We ran DFT (PBE) on NaMgNdHg [F-43m, #216] (+1% uniaxial strain along [001]) (remark: not the ground state) and found that its net moment is 0.98 μB per atom. We ran DFT (PBEsol) on FeCoGa$_2$ [P4/mmm, #123] (-3.6% uniaxial strain along [110], other dimensions held) and found that its net moment is 0.09 μB per atom. We ran DFT (PBEsol) on Rb2MnF6 [Fm-3m] (-0.8% biaxial strain in the (111) plane) and found that its net moment is 0.33 μB per atom. We ran DFT (PBE) on La4NiCd [F-43m] and found that its net moment is 0.00 μB per atom. We ran DFT (PBEsol) on MnPtO$_3$ [R3c, #161] and found that its net moment is 0.00 μB per atom. We ran DFT (PBEsol) on TiVO$_4$ [Cmmm, #65] (-0.5% biaxial strain in the (010) plane) and found that its net moment is 0.17 μB per atom. When bcc Fe [Im-3m] is calculated with DFT (PBEsol), the net moment is 2.20 μB per atom. When it is measured, the saturation moment per atom is 2.2 μB (bcc, 0 K). When Co$_2$Pt$_3$Al$_5$ [Cmmm, #65] is calculated with DFT (PBEsol), the net moment is 0.13 μB per atom. When cubic K$_2$MnF$_6$ is calculated with DFT (r2SCAN), the net moment is 0.33 μB per atom. When CuNiTi$_2$F$_{11}$ [C2/m, #12] is calculated with DFT (r2SCAN), the net moment is 0.13 μB per atom. We ran vdW-DF2 on Co$_9$Al$_2$Ge [P-3m1, #164] and found that its net moment is 0.89 μB per atom. We ran revTPSS on Fe$_2$CoSi [P4/mmm, #123] and found that its net moment is 1.29 μB per atom. In experiments on Fe2CoSi (F-43m), the saturation moment per atom is 1.3 μB (polycrystal, 1.8 K, SQUID magnetometry).